{"formula": "platinum ditelluride", "case": "two-dimensional (2D) nanosheet", "xc": "GGA-PBE", "E_vac − E_VBM [eV]": 4.76}
{"formula": "CuGaBTe4", "sg": "No. 82", "xc": "GGA-PBE", "volume [Å3/atom]": 26.5}
{"formula": "Y2Mg3Ag5", "sg": "No. 38", "xc": "r²SCAN", "formation enthalpy [eV/atom]": -0.08}
{"formula": "Sc3Al2InN6", "sg": "No. 1", "case": "ordered, space group P1", "xc": "LAK", "me* [mₑ]": 0.55}
{"formula": "WGe", "sg": "No. 187", "xc": "GGA-PBEsol", "formation enthalpy [eV/atom]": 0.15}
{"formula": "Hf3SnO8", "sg": "No. 215", "xc": "MS2", "me* [mₑ]": 0.66}
{"formula": "Ge2Si", "sg": "No. 12", "case": "under biaxial strain of +0.5% in the (001) plane", "xc": "GGA-PBE", "volume [Å3/atom]": 22.8}
{"formula": "RuCoIrSi6", "sg": "No. 156", "xc": "PET-OMat-S (machine-learned potential)", "G_VRH [GPa]": 41.22, "modulus of elasticity (Hill average) [GPa]": 114.2, "elastic tensor component C11 [GPa]": 212.6, "elastic tensor component C12 [GPa]": 116.9, "elastic tensor component C13 [GPa]": 157.4, "elastic tensor component C33 [GPa]": 213.3}
{"formula": "SnTiS4", "sg": "No. 156", "xc": "GW (G0W0@PBE)", "calculated lowest direct band-gap energy E_dir [eV]": 1.624}
{"formula": "In3GaSe3S", "sg": "No. 156", "xc": "PET-OMat-S+D3(BJ) (machine-learned potential)", "remark": "without LO-TO splitting", "ω_max(Γ) [1/cm]": 278}
{"formula": "trigonal tellurium", "case": "under biaxial strain of -2% in the (0001) plane", "xc": "r²SCAN", "directionally averaged hole effective mass (harmonic mean) [mₑ]": 0.163, "strain energy [meV per atom]": 1.602, "half-trace of the in-plane stress tensor (compression negative) [GPa]": -0.371, "measured": "unstrained Te (P3121): hole mass = 0.19 m_e (density-of-states)"}
{"formula": "2H-barium manganite", "sg": "No. 194", "case": "under biaxial strain of -2% in the (10-10) plane", "xc": "GGA-PBEsol", "remark": "not the ground state", "lattice constant c [Å]": 4.755, "crystallographic density Dx [g/cm^3]": 6.069, "average nearest-neighbour interatomic distance [Å]": 2.077, "minimum first-shell distance around Mn [Å]": 1.899, "longest Mn–neighbour distance in the first coordination sphere [Å]": 1.902, "εzz (z normal to the (10-10) plane) [%]": 1.289, "measured": "unstrained BaMnO3 (P63/mmc): a = 5.7, c = 4.816 Å (295 K, powder X-ray diffraction); unstrained BaMnO3 (β, hexagonal, P63/mmc): density = 6.11 g/cm³ (X-ray density)"}
{"formula": "LaLuAl2O6", "sg": "P-3m1", "xc": "mBJ", "directionally averaged hole effective mass (harmonic mean) [mₑ]": 3.229}
{"formula": "ordered KBr0.5I0.5", "sg": "No. 123", "xc": "GGA-PBE", "calculated lowest direct band-gap energy E_dir [eV]": 3.353}
{"formula": "ordered Ge0.75Si0.25O2", "sg": "No. 5", "case": "under biaxial strain of -1.6% in the (010) plane", "xc": "PET-MAD-S 1.6+D3(BJ) (machine-learned potential)", "strain energy [meV per atom]": 1.074, "half-trace of the in-plane stress tensor (compression negative) [GPa]": -0.766}
{"formula": "zirconium silicate", "sg": "No. 38", "xc": "GGA-PBE", "me* [mₑ]": 0.67}
{"formula": "PdNi6AuIn4", "sg": "Pmm2", "case": "+0.8% biaxial strain in the (001) plane", "xc": "GGA-PBE", "volume [Å3/atom]": 17.1}
{"formula": "HfRuN2", "sg": "No. 156", "xc": "r2SCAN+rVV10", "remark": "doubtful: it includes the strain energy of another functional's geometry", "formation enthalpy [eV/atom]": -0.58}
{"formula": "gallium(II) sulfide", "sg": "No. 194", "case": "initialized in the wurtzite phase", "xc": "MS2", "calculated band gap Eg [eV]": 0.00, "measured": "GaS (phase not stated): band gap = 2.5 eV (indirect, bulk)"}
{"formula": "A-lanthanum oxide", "xc": "SevenNet-l3i5+D3(BJ) (machine-learned potential)", "volume [Å3/atom]": 16.2, "measured": "La2O3 (Ia-3): volume = 18.62 Å³/atom (diffraction)"}
{"formula": "Ba8As4OH2", "sg": "I4/mmm", "case": "-0.5% uniaxial strain along [001]", "xc": "GGA-PBEsol", "volume [Å3/atom]": 29.6}
{"formula": "CoNi2Pt", "sg": "No. 10", "xc": "GGA-PBEsol", "D(E) averaged from about 0.2 eV below to about 0.2 eV above EF [states/eV per atom]": 1.296, "Fermi-surface average of vF [10⁵ m/s]": 2.691, "spin polarization near EF [%]": -70.82, "maximum local spin moment [Bohr magnetons]": 1.830}
{"formula": "ZrSSe", "case": "two-dimensional (2D) nanosheet, under an in-plane biaxial strain of +0.5%", "xc": "r²SCAN", "calculated lowest direct band-gap energy E_dir [eV]": 1.562}
{"formula": "hexagonal vanadium disilicide", "case": "-0.8% [11-20] uniaxial strain", "xc": "SevenNet-0 (machine-learned potential)", "volume [Å3/atom]": 12.8, "measured": "unstrained VSi2 (P6422): volume = 12.82 Å³/atom (diffraction)"}
{"formula": "rubidium aluminate", "sg": "No. 227", "xc": "WC", "bulk modulus B [GPa]": 95}
{"formula": "La7Co3", "sg": "No. 186", "xc": "r²SCAN", "D(E) averaged from about 0.4 eV below to about 0.4 eV above EF [states/eV per atom]": 1.016}
{"formula": "In2NP", "sg": "P3m1", "xc": "MACE-MPA-0+D3(BJ) (machine-learned potential)", "formation enthalpy [eV/atom]": 0.02}
{"formula": "TaW3C2", "sg": "No. 194", "case": "under biaxial strain of -1.5% in the (10-10) plane", "xc": "GGA-PBEsol", "εzz (z normal to the (10-10) plane) [%]": 1.656}
{"formula": "CdZnSSe", "sg": "No. 156", "case": "(0001) in-plane biaxial strain of +1.5%, no out-of-plane cell relaxation", "xc": "r²SCAN", "average nearest-neighbour interatomic distance [Å]": 2.475, "minimum first-shell distance around Zn [Å]": 2.340, "longest Zn–neighbour distance in the first coordination sphere [Å]": 2.507}
{"formula": "ordered ZnSe0.5Te0.5", "sg": "No. 47", "xc": "r²SCAN", "crystallographic density Dx [g/cm^3]": 6.587, "average nearest-neighbour interatomic distance [Å]": 2.766, "unit cell dimension a [Å]": 3.905, "b lattice parameter [Å]": 3.919, "lattice constant c [Å]": 5.558, "mean distance between the zinc site and the 6 closest atoms [Å]": 2.770}
{"formula": "ordered In0.75Al0.25P", "sg": "No. 115", "xc": "GGA-PBEsol", "Debye temperature from elastic constants [K]": 329.2}
{"formula": "cubic double perovskite barium zinc tungstate", "case": "+2.4% [110] uniaxial strain", "xc": "GGA-PBEsol", "strain energy [meV per atom]": 3.634, "uniaxial normal stress (compression negative) [GPa]": 3.747}